Calculated properties

PBEsol run on Ta-Zn-Al compound TaZnAl in No. 129 finished: E_f = -0.08 eV/atom
PBEsol run on MoAs in P4/nmm, on the lattice of MoSi finished: lowest zone-center optical phonon frequency (negative if imaginary) = 170.1 cm^-1, phonon-induced electrical resistivity parallel to the basal plane at 300 K = 11.36 μΩ-cm, phonon-limited resistivity along the c axis at 300 K = 13.84 μΩ-cm, electron-phonon coupling constant λ = 0.419, electron mean free path (EMFP) at 300 K = 7.698 nm
HSE06 run on full-Heusler ScCo2Sn, at 10 GPa (remark: doubtful) finished: volume per atom = 14.9 Å³/atom; vs experiment: ScCo2Sn (Fm-3m) at ambient pressure: volume 14.81 Å³/atom (diffraction)
HSEsol+SOC run on magnesium mercury beryllium sulfide MgHgBeS3 in No. 44, -3% biaxial strain in the (001) plane finished: calculated E_g^dir = 2.553 eV, E(ε) − E(0) = 9.513 meV per atom, average in-plane normal stress (+ tensile, − compressive) = -2.629 GPa